| Formula | Space group | Functional | Volume [Å³ per atom] | observed |
|---|---|---|---|---|
| PrNiF6 | P-1, #2 | r²SCAN+U | 11.4 | - |
| UHf3C4 | Pm-3m, #221 | GGA-PBEsol | 12.9 | - |
| wurtzite InN | P63mc | r²SCAN+rVV10 | 15.5 | volume 15.39 Å³/atom (diffraction) |
| CoNi24Bi15S16 | Pm, #6 | r²SCAN+rVV10 | 17.8 | - |
| In2Zr6C3Se6 | P63/m, #176 | r²SCAN | 20.6 | - |
| Hf3GeN | Cmcm, #63 | r²SCAN | 16.1 | - |
| zinc aluminum telluride | Pmn21, #31 | r²SCAN+rVV10 | 30.5 | - |
| LiMgAu | F-43m, #216 | r²SCAN | 20.5 | - |
| Ca15Zn4BeO20 | P1, #1 | r²SCANh | 12.9 | - |
| Co2SiB2 | Immm, #71 | r²SCAN | 9.1 | - |
| copper indium sulfide | P1, #1 | PBE0 | 21.6 | CuInS2 (I-42d): volume 21.22 Å³/atom (diffraction) |
| Y23Al8RhO48 | P1, #1 | r²SCAN | 13.0 | - |